{"compound": "VRuCoAl", "space_group": "#99", "method": "HSE06", "DOS within ~0.2 eV of E_F [states/eV per atom]": 0.193, "spin polarization P close to the Fermi level [%]": 72.71, "max. atomic spin moment m_s [Bohr magnetons]": 1.461}
{"compound": "Ni8N", "space_group": "#225", "system": "no spin", "expt.": "Ni8N (Fm-3m): a = 7.25 Å (film, electron diffraction)", "method": "PBEsol", "a [Å]": 7.113, "density [g cm⁻³]": 8.925, "mean distance to the closest neighbouring atom [Å]": 1.982}
{"compound": "Pb2SnHgS4", "space_group": "#10", "method": "MS1", "DOS within ~0.2 eV of E_F [states/eV per atom]": 0.098}
{"compound": "Mg4Zn4S7Se", "space_group": "P3m1", "system": "-3% biaxial strain in the (10-10) plane", "method": "HSE06", "unit cell dimension c [Å]": 25.06, "density [g cm⁻³]": 3.272, "mean distance to the closest neighbouring atom [Å]": 2.359, "d_min(Se–first shell) [Å]": 2.473, "longest Se bond length in the first coordination shell [Å]": 2.525, "lattice strain Δd/d_0 of the (10-10) planes [%]": 2.829}
{"compound": "Na4CdAs2", "space_group": "#166", "system": "+1.2% biaxial strain in the (0001) plane", "method": "PBEsol", "V/N [Å^3/atom]": 28.6}
{"compound": "ordered Hg0.25Cd0.75S", "space_group": "#160", "method": "PBEsol", "E_form [eV atom⁻¹]": -0.51}
{"compound": "Cu5Hg", "space_group": "#65", "method": "LDA", "V/N [Å^3/atom]": 12.4}
{"compound": "Cu4Sb4Se3STe4", "space_group": "Pm", "system": "-1% biaxial strain in the (001) plane", "method": "r2SCANh", "calculated VBM–CBM gap [eV]": 0.99}
{"compound": "Cd3Sn2Se2Te3", "space_group": "#12", "method": "r2SCAN", "elastic Debye temperature θ_D [K]": 198.1}
{"compound": "VNbCN", "space_group": "#12", "system": "at 9 GPa", "method": "r2SCAN", "DOS within ~0.2 eV of E_F [states/eV per atom]": 0.351}
{"compound": "RbFeI3", "space_group": "#194", "system": "spins up-down-up-down", "method": "LDA (VWN)", "net magnetization [μ_B/atom]": 0.00}
{"compound": "Cs2CdSi", "space_group": "#63", "method": "PBE0-1/3", "calculated E_g^dir [eV]": 1.453}
{"compound": "PbCdZnSe3", "space_group": "#156", "method": "r2SCAN", "V/N [Å^3/atom]": 29.7}
{"compound": "Cu3Ga", "space_group": "#225", "system": "on the lattice of Co3Ga", "method": "LDA (VWN)", "DOS within ~0.2 eV of E_F [states/eV per atom]": 0.256, "Fermi velocity averaged over the Fermi surface [10⁵ m/s]": 12.03}
{"compound": "B2 TiAu", "space_group": "#221", "system": "at 7.5 GPa", "expt.": "TiAu (orthorhombic Pmma) at ambient pressure: ordered moment = 0.15 μB (for Ti, neutron diffraction)", "method": "MS0", "DOS within ~0.2 eV of E_F [states/eV per atom]": 0.661, "Fermi velocity averaged over the Fermi surface [10⁵ m/s]": 3.983, "spin polarization P close to the Fermi level [%]": 11.17, "max. atomic spin moment m_s [Bohr magnetons]": 0.778}
{"compound": "Y5NiS4", "space_group": "#87", "method": "PBEsol", "density [g cm⁻³]": 5.106, "mean distance to the closest neighbouring atom [Å]": 2.715, "a [Å]": 8.643, "unit cell dimension c [Å]": 5.498, "mean distance d_avg of the 6 nearest atoms from the S site [Å]": 2.745}